First-principles data

Compound & Space group & observed & Theory & Volume [Å³ per atom] \\
\hline
SnO2 & P42/nmc, tetragonal & SnO2 (P42/mnm): volume 11.91 Å³/atom (diffraction) & DFT-r2SCAN & 11.3 \\